DFT results

Crystal & Space group & Method & Formation energy [eV per atom] & measured \\
\hline
Ni2FeO3 & Immm & r²SCAN & -1.2 & - \\
MoO3 (molybdenum(VI) oxide) & C2, #5 & r²SCAN+U & -1.9 & MoO3 (orthorhombic, Pnma): formation enthalpy -745 kJ/mol (298 K) \\
La4Se3S & Pm-3m & r²SCAN+rVV10 & -2.3 & - \\
Ga2Te3 (gallium(III) telluride) & Cc, #9 & r²SCAN+rVV10 & -0.4 & Ga2Te3 (α, F-43m): formation enthalpy -239 kJ/mol, or -0.495 eV/atom \\
Al2Au3CuGa2Te8 & P-4, #81 & r²SCAN+rVV10 & -0.3 & - \\
Al9Bi2CaSb7Te & R3m, #160 & r²SCAN & -0.4 & - \\
N2O9PdSi4 & P-1, #2 & r²SCAN+rVV10 & -2.2 & - \\
GeSe2 (germanium diselenide) & I4_1/a, #88 & HSE06+D3 & -0.3 & GeSe2 (P21/c): formation enthalpy -102 kJ/mol (by combustion calorimetry in fluorine) \\
AsCuGeSe & R3m, #160 & r²SCAN & -0.2 & - \\
Cl5CuTe & P4/n, #85 & r²SCAN+U+rVV10 & -0.7 & - \\
Lu4N3 & I-43m & GGA-PBEsol & -1.7 & - \\
La2PbSe & P4/mmm & r²SCAN+rVV10 & -1.5 & - \\
Ba2BiLi & Fm-3m, #225 & r²SCANh & -0.7 & - \\
B2NZr2 & R-3m, #166 & r²SCAN & -1.4 & - \\
AcBaC4 & C2/m, #12 & r²SCAN & -0.2 & - \\
Li4ZnAlAs3 & Cm & r²SCAN & -0.7 & - \\
MgMoN4W & P2/m, #10 & r²SCAN & -0.8 & - \\
HgS3Zn2 & Fdd2, #43 & r²SCAN & -0.7 & - \\
Cu9Sc5Se12 & Pm, #6 & r²SCAN+rVV10 & -1.0 & - \\
Ag2SiTe4Zn & I-42m, #121 & r²SCAN & -0.2 & - \\
AsCdCs & P6_3/mmc, #194 & r²SCAN+rVV10 & -0.5 & - \\
BiGeO4 & I4_1/a, #88 & r²SCAN+rVV10 & -1.4 & - \\
Cr2O4Sn & R-3m, #166 & r²SCAN+U & -1.9 & - \\
Cu2Ta3NbO11 & C2/c & r²SCAN+U & -2.7 & - \\
In3Ir2RhZr3 & P-62m, #189 & r²SCAN & -0.8 & - \\
LuBO3 & Cmcm & PBE0 & -3.1 & - \\
H7In6O14Sn & P1, #1 & r²SCAN & -1.5 & - \\
Ag2InScTe4 & I-42m, #121 & r²SCAN+rVV10 & -0.5 & - \\
Cu2MoO4 & R-3, #148 & r²SCAN+U & -1.3 & - \\
YRh3Ga2 & Imma & r²SCAN & -0.8 & - \\
AuCu3Fe4O8 & R-3m, #166 & r²SCAN+U & -1.2 & - \\
Ni2PdSb & I4/mmm, #139 & r²SCAN & -0.1 & - \\